First-principles data

With r2SCAN, we obtain for Hf3Zn5 in Pmmm an atomic volume of 17 A^3/atom. Calculations on LaAg3Al2 in P6/mmm with PBEsol yield an atomic volume of 20 A^3/atom. In the lab, it shows a volume of 20.21 Å³/atom (diffraction). With PET-OMAD-S+D3(BJ) (machine-learned potential), we obtain for ordered Ba0.5Ca0.5Se0.5Te0.5 in Cm an atomic volume of 32 A^3/atom. Calculations on Sc2H2FBr3 in P3m1 with PET-MAD-S 1.6+D3(BJ) (machine-learned potential) yield an atomic volume of 17 A^3/atom.